Calculated properties

With CAM-B3LYP, we obtain for the point defect Sn_Pd in CuGaO4Pd in Imma, No. 74 (1/4 substitution) a calculated largest eigenvalue gap in the neighborhood of the Fermi level of 3.895 eV and a calculated energy of the lowest unoccupied state relative to the highest occupied state of 3.895 eV.
With MS-PBEl, we obtain for the (010) surface of Y2ScN3 in Immm (7.1 Å film) a calculated smallest valence-to-conduction band gap at the same k-point of 0.539 eV.
Calculations on the (110) surface plane of chalcopyrite BeGeN2 (t_film = 8.9 Å) with DFT (LDA) yield a calculated E_gap of 2.04 eV. As measured, bulk BeGeN2 (Pmc21) has a band gap of 4.9 eV (powder, diffuse reflectance).
With PBEsol0, we obtain for Al2AsIn2Sb3 in P3m1, No. 156 a calculated largest eigenvalue gap in the neighborhood of the Fermi level of 0.925 eV and a calculated energy of the lowest unoccupied state relative to the highest occupied state of 0.925 eV.